Simulation summary

compound  symmetry  theory  PBEsol volume at room temperature including vibrational effects [Å3/atom]  observed
LiLuO2  Pnma  PBEsol, at 300 K with vibrations  11.70  -
SrCrO4  P6222  PBEsol, at 300 K with vibrations  18.28  SrCrO4 (P21/c): volume = 14.26 Å³/atom (diffraction)
CsTlO2  R-3m  PBEsol, at 300 K with vibrations  18.27  -
Ti2Ni5Pt  #63  PBEsol, at 300 K with vibrations  12.05  -